Simulation summary

With PBE+D3, we obtain for ordered Mg₀.₅Hg₀.₅S (space group P-4m2, tetragonal) (+1% biaxial strain in the (001) plane) a hole conductivity effective mass (directional harmonic mean) of 0.380 mₑ, a strain energy Es of 0.539 meV atom⁻¹ and a mean in-plane stress σ∥ (positive = tensile) of 0.347 GPa.
With PBE+D3(BJ), we obtain for wurtzite BeTe a hole conductivity effective mass (directional harmonic mean) of 0.342 mₑ.
With PBEsol, we obtain for zinc blende SnC a hole conductivity effective mass (directional harmonic mean) of 0.178 mₑ, a Voigt–Reuss–Hill shear modulus of 88.22 GPa, a Young's modulus (Voigt–Reuss–Hill average) of 217.4 GPa, an elastic tensor component C11 of 210.5 GPa and an elastic tensor component C12 of 97.61 GPa.
Calculations on Tl2CdCl4 (space group I4/mmm) with vdW-DF2 (remark: doubtful) yield a hole conductivity effective mass (directional harmonic mean) of 0.814 mₑ.
With PBEsol, we obtain for GaAlScN₃ (space group P3m1, trigonal) a hole conductivity effective mass (directional harmonic mean) of 0.678 mₑ, a Voigt–Reuss–Hill shear modulus of 142.6 GPa, a Young's modulus (Voigt–Reuss–Hill average) of 354.8 GPa, an elastic tensor component C11 of 469.2 GPa and an elastic tensor component C12 of 131.7 GPa.
With PBEsol, we obtain for rock salt BaS (space group Fm-3m, cubic) (+1.5% biaxial strain in the (111) plane, other dimensions held) a hole conductivity effective mass (directional harmonic mean) of 0.558 mₑ, a strain energy Es of 4.283 meV atom⁻¹ and a mean in-plane stress σ∥ (positive = tensile) of 1.484 GPa.
Calculations on α-CsHF₂ with LDA yield a hole conductivity effective mass (directional harmonic mean) of 2.513 mₑ.
With PBEsol, we obtain for cubic perovskite ZnRbF₃ (space group Pm-3m, cubic) (remark: doubtful) a hole conductivity effective mass (directional harmonic mean) of 1.094 mₑ.
With GLLB-SC, we obtain for BaSrNBr (space group P2/m) (remark: doubtful) a hole conductivity effective mass (directional harmonic mean) of 1.766 mₑ.
With GFN1-xTB (tight binding), we obtain for zinc blende Si₀.₅Ge₀.₅ (-1.5% biaxial strain in the (001) plane, other dimensions held) (remark: doubtful: the gap is so narrow that the bands may be inverted) a hole conductivity effective mass (directional harmonic mean) of 0.219 mₑ.
Calculations on In2AlPAs2 (space group I-4m2) with r2SCAN+D3(BJ) yield a hole conductivity effective mass (directional harmonic mean) of 0.175 mₑ.
Calculations on ordered In₀.₅Al₀.₅N (space group R-3m, rhombohedral) (+1.12% shear strain between [1-100] and [0001]) with LDA (remark: doubtful) yield a hole conductivity effective mass (directional harmonic mean) of 0.664 mₑ.
Calculations on 3R-InAgO₂ (+2.4% biaxial strain in the (0001) plane) with PBEsol (remark: doubtful: the gap is so narrow that the bands may be inverted) yield a hole conductivity effective mass (directional harmonic mean) of 1.453 mₑ.
Calculations on ordered Mg₀.₅Zn₀.₅O (space group P-4m2, tetragonal) (+2% biaxial strain in the (100) plane) with SCAN yield a hole conductivity effective mass (directional harmonic mean) of 0.899 mₑ, a strain energy Es of 7.020 meV atom⁻¹ and a mean in-plane stress σ∥ (positive = tensile) of 4.931 GPa.
Calculations on NaI (space group Fm-3m, cubic) with PBE yield a hole conductivity effective mass (directional harmonic mean) of 0.814 mₑ, a Voigt–Reuss–Hill shear modulus of 8.33 GPa, a Young's modulus (Voigt–Reuss–Hill average) of 21.11 GPa, an elastic tensor component C11 of 29.57 GPa and an elastic tensor component C12 of 7.92 GPa. In experiments on it, the shear modulus is 8.59 GPa, the Young's modulus is 21.85 GPa (NaCl structure, polycrystal, 298 K, Voigt-Reuss-Hill average of single-crystal constants, from single-crystal elastic constants), the C11 is 30.25 GPa (NaCl structure, single crystal, 298 K, adiabatic, ultrasonic) and the C12 is 9.12 GPa (single crystal, 300 K).
Calculations on CaAlSiH (space group P3m1) (-1% biaxial strain in the (0001) plane) with PBEsol (remark: doubtful: the gap is so narrow that the bands may be inverted) yield a hole conductivity effective mass (directional harmonic mean) of 0.266 mₑ.